Computed values

When CaPdO3 (space group R-3) is calculated with HSE06, the calculated min. direct gap is 3.07 eV and the bandgap calculated with spin–orbit coupling (SOC) is 3.04 eV.
When LiB2N2H11 (space group P21/c) is calculated with HSE06, the calculated min. direct gap is 6.41 eV and the bandgap calculated with spin–orbit coupling (SOC) is 6.36 eV.
We ran HSE06 on NaSrAmWO6 (space group Cm) and found that its calculated min. direct gap is 3.17 eV.
When MnNpCl5 (space group C2/c) is calculated with HSE06, the calculated min. direct gap is 3.63 eV.
In the lab, KH2PO4 (I-42d) shows an optical gap of 7.0 eV (approximate one-photon absorption edge). In the lab, KH2PO4 (tetragonal paraelectric, I-42d) shows a band gap of 7.6 eV. When KH2PO4 (space group Fdd2) is calculated with HSE06, the calculated min. direct gap is 7.42 eV and the bandgap calculated with spin–orbit coupling (SOC) is 7.42 eV.
We ran HSE06 on Mg3AsN (space group R-3c) and found that its calculated min. direct gap is 2.28 eV and its bandgap calculated with spin–orbit coupling (SOC) is 2.23 eV.
We ran HSE06 on BaV6S8 (space group R-3) and found that its calculated min. direct gap is 0.84 eV.
We ran r²SCAN+U on NaNiHP2O7 (space group P-1) and found that its calculated min. direct gap is 4.69 eV.
When HAsO3 (metaarsenic acid) (space group P21/c) is calculated with HSE06, the calculated min. direct gap is 5.85 eV and the bandgap calculated with spin–orbit coupling (SOC) is 5.76 eV.
When CsRb2LiBr4 (space group Cmcm) is calculated with HSE06, the calculated min. direct gap is 5.40 eV, the bandgap calculated with spin–orbit coupling (SOC) is 5.26 eV and the calculated direct band gap with SOC is 5.26 eV.
We ran HSE06 on NiRhAsO6 (space group P-31c) and found that its calculated min. direct gap is 0.30 eV.
When K3PbCd2F9 (space group P-3m1) is calculated with r²SCAN, the calculated min. direct gap is 4.49 eV and the bandgap calculated with spin–orbit coupling (SOC) is 3.65 eV.
We ran r²SCAN+rVV10 on K3Ca2USe6 (space group C2/m) and found that its calculated min. direct gap is 1.44 eV and its bandgap calculated with spin–orbit coupling (SOC) is 1.22 eV.
When CH3O3PSn (tin(II) methylphosphonate) (space group P21/c) is calculated with HSE06, the calculated min. direct gap is 4.90 eV, the bandgap calculated with spin–orbit coupling (SOC) is 4.88 eV and the calculated direct band gap with SOC is 4.88 eV.
We ran HSE06 on CsLi2Cl3 (space group Pbcn) and found that its calculated min. direct gap is 6.89 eV and its bandgap calculated with spin–orbit coupling (SOC) is 6.88 eV.
When Sc2OSe2 (space group Ibam) is calculated with HSE06, the calculated min. direct gap is 1.84 eV and the bandgap calculated with spin–orbit coupling (SOC) is 0.55 eV.
When Na2Pb3ZrS6 (space group C2/m) is calculated with r²SCAN, the calculated min. direct gap is 1.74 eV and the bandgap calculated with spin–orbit coupling (SOC) is 1.36 eV.
When C12H10AgN3O5 (space group C2) is calculated with HSE06, the calculated min. direct gap is 3.27 eV and the bandgap calculated with spin–orbit coupling (SOC) is 3.24 eV.
When LiTlPdF6 (space group P42nm) is calculated with HSE06, the calculated min. direct gap is 3.31 eV.
When RbLi3Zn4F12 (space group Im-3) is calculated with r²SCAN, the calculated min. direct gap is 5.02 eV.
When K3TaPo3Se (space group R3m) is calculated with HSE06, the calculated min. direct gap is 1.61 eV, the bandgap calculated with spin–orbit coupling (SOC) is 1.19 eV and the calculated direct band gap with SOC is 1.19 eV.
When Fe3Cr2Si3O12 (space group Cc) is calculated with HSE06, the calculated min. direct gap is 3.77 eV.
We ran HSE06 on Hg2CdO2(SeO4) (space group P-1) and found that its calculated min. direct gap is 2.75 eV, its bandgap calculated with spin–orbit coupling (SOC) is 2.69 eV and its calculated direct band gap with SOC is 2.76 eV.
We ran HSE06 on C10H10Cl4I2N2O2U (space group C2/m) and found that its calculated min. direct gap is 3.71 eV, its bandgap calculated with spin–orbit coupling (SOC) is 3.28 eV and its calculated direct band gap with SOC is 3.32 eV.
When FeTe6O13 (space group P-1) is calculated with HSE06, the calculated min. direct gap is 2.58 eV and the bandgap calculated with spin–orbit coupling (SOC) is 2.51 eV.
We ran HSE06 on Mg4ZnO4(OH)2 (space group P-3m1) and found that its calculated min. direct gap is 5.21 eV and its bandgap calculated with spin–orbit coupling (SOC) is 5.20 eV.
When SrPbGeS4 (space group P21/m) is calculated with HSE06, the calculated min. direct gap is 2.66 eV, the bandgap calculated with spin–orbit coupling (SOC) is 2.35 eV and the calculated direct band gap with SOC is 2.40 eV.
We ran HSE06 on LiMgMoCl6 (space group P-31c) and found that its calculated min. direct gap is 3.63 eV.
We ran HSE06 on RhIBr2 (space group C2/m) and found that its calculated min. direct gap is 2.17 eV, its bandgap calculated with spin–orbit coupling (SOC) is 2.06 eV and its calculated direct band gap with SOC is 2.14 eV.
When NaPb2PuO6 (space group R3) is calculated with r²SCAN, the calculated min. direct gap is 1.58 eV and the bandgap calculated with spin–orbit coupling (SOC) is 1.16 eV.
We ran HSE06 on K2Hg3Br8 (space group C2/m) and found that its calculated min. direct gap is 3.65 eV, its bandgap calculated with spin–orbit coupling (SOC) is 3.34 eV and its calculated direct band gap with SOC is 3.52 eV.
When C24H22CuN4O10S2 (space group P-1) is calculated with HSE06, the calculated min. direct gap is 3.35 eV.